Computed values

Ga2Al2N3P (Cmm2) (+1.5% biaxial strain in the (001) plane) was studied in PET-MAD-S 1.6 (machine-learned potential) (remark: without LO-TO splitting), where its top optical phonon equals 619 cm⁻¹.
Within Stillinger-Weber (force field), CdHgZn2S4 (Cm) (at 2 GPa) (remark: without LO-TO splitting) is found to have a top optical phonon of 461 cm⁻¹.
chalcopyrite zinc germanium nitride was studied in HSE06, where its calculated band gap equals 3.02 eV. Experimentally, ZnGeN2 (Pna21) has a band gap of 3.3 eV (approximate value).
Nb2HfN (No. 129) was studied in HSE06, where its volume equals 15.0 Å³ per atom.
Within PBEsol+DMFT, Al2Fe2YC (No. 123) is found to have a largest lasting moment of a d shell in the paramagnet of 0.304 μB, a largest instantaneous moment of a d shell of 1.712 μB and a mass enhancement of the quasiparticles of 1.325.
Nb2Ta2Hf (No. 12) (on the lattice of TiTa2Nb2) was studied in r²SCAN+SOC, where its density of states within about 0.2 eV of the Fermi level equals 1.331 states/eV per atom.
Within PBEsol, NiCu3Mg2 (P-3m1) (remark: without LO-TO splitting) is found to have a top optical phonon of 283 cm⁻¹.
Al2Ti (No. 180) (on the lattice of TiSi2) was studied in HSE06, where its lowest optical phonon at the zone centre (negative if imaginary) equals -164.9 cm⁻¹.
Within PBEsol, AlInS3 (No. 161) is found to have an elastic constant C13 of 51.84 GPa, an elastic constant C33 of 137.4 GPa, an elastic constant C44 of 34.05 GPa, a Poisson's ratio (Hill average) of 0.306, a longitudinal speed of sound in a polycrystal of 5.846 km/s and a transverse speed of sound in a polycrystal of 3.091 km/s.
Within BEEF-vdW, TiNbMoIr (F-43m) is found to have an energy of formation of -0.52 eV per atom.
Sr2PdPtO6 (P312) was studied in SevenNet-0 (machine-learned potential), where its shear modulus (Hill average) equals 29.66 GPa, its Young's modulus (Hill average) equals 79.67 GPa, its highest zone-centre vibration of the computed cell equals 582.8 cm⁻¹, its energy of mixing from SrPdO3 and SrPtO3 in the P6322 structure equals -4.474 meV/atom, its Poisson's ratio (Hill average) equals 0.343 and its longitudinal speed of sound in a polycrystal equals 4.560 km/s.
Nb2Hf2N3 (No. 44) (on the lattice of Hf2W2N3) was studied in HSE12, where its calculated band gap equals 0.00 eV.
Within PET-OMat-S (machine-learned potential), spinel magnesium gallate (No. 227) is found to have a volume of 10.8 Å³ per atom.
K3Mg2F7 (I4/mmm) was studied in r²SCAN+D3(BJ)-ATM, where its mean electron mass equals 0.61 electron masses.
Sc3H2FBr3I3 (Cm) was studied in rVV10, where its energy of formation equals -1.74 eV per atom.
Within HSE12s+SOC, LiCa (No. 221) is found to have a volume of 32.8 Å³ per atom.
Within AM05, WMnO4 (Cmmm) is found to have a density of states within about 0.4 eV of the Fermi level of 0.415 states/eV per atom and a largest spin moment on one atom of 3.685 μB. In experiments on WMnO4 (P2/c), the ordered moment is 4.42 μB (for Mn).
Within HSE06, ordered TaTiGe0.5Si0.5 (No. 99) (+0.75% shear strain between [110] and [001]) is found to have a calculated band gap of 0.00 eV.
CrPb2SbO6 (No. 12) was studied in LDA+U, where its largest spin moment on one atom equals 2.788 μB.
titanite-type CaGe2O5 (No. 15) (-2% biaxial strain in the (001) plane) was studied in rigid-ion Morse (force field), where its volume equals 11.5 Å³ per atom. In the lab, unstrained CaGe2O5 (P1) shows a volume of 11.28 Å³/atom (diffraction).
H4SnNI3 (No. 146) was studied in PBEsol, where its calculated band gap equals 1.05 eV.
Within PET-OMat-S+D3(BJ) (machine-learned potential), ordered In0.5Al0.25Ga0.25S0.25Se0.75 (No. 8) is found to have a bulk modulus of 30 GPa.
Within r²SCAN, vanadium monoboride (No. 141) is found to have a resistivity at 300 K of 13.2 μΩ cm. Measurements on VB (CrB type, Cmcm) find a resistivity of 35 μΩ cm.
Within r²SCAN, SnPd5P (No. 123) is found to have a density of states within about 0.2 eV of the Fermi level of 0.449 states/eV per atom.